First-principles data

DFT-PBEsol gives Cr2 Hf2 N5 Zr1 (R3m) (+1.5% biaxial strain in the (0001) plane) an ε_⊥ (normal to the (0001) plane) of -1.232 %.

PBE+D3(BJ) predicts that Hf4 Se10 Zr1 (P-3m1) (+1.2% biaxial strain in the (0001) plane) has an ε_⊥ (normal to the (0001) plane) of -0.477 %.

PET-MAD-S 1.6 (machine-learned potential) gives Au1 Lu1 Os1 Y1 (F-43m) a V/N of 20.6 Å³ per atom.

DFT-r2SCAN gives Hf1 Pt7 Si8 (Pm) a V/N of 15.5 Å³ per atom.

PET-MAD-S 1.6 (machine-learned potential) gives SnSi3 (Fmm2) (+3.6% shear strain between [100] and [001]) a wavenumber of the lowest-lying optical phonon at the Brillouin zone centre (negative if imaginary) of 112.0 cm^-1.

DFT (LDA) gives a 2D slab of As1 Bi1 Se2 Te1 (+1% biaxial strain in its plane) a computed lowest direct band-gap energy E_dir of 0.989 eV.

MACE-MPA-0 (machine-learned potential) gives nickel diarsenide (Fm-3m) (+1.5% uniaxial strain along [110]) a V/N of 17.2 Å³ per atom. Experiment gives unstrained NiAs2 (Pnnm) a volume of 16.29 Å³/atom (diffraction).

DFT-r2SCAN predicts that Ag1 F6 Mn3 O2 (P2_1/c) has a net spin moment of 1.00 μB per atom.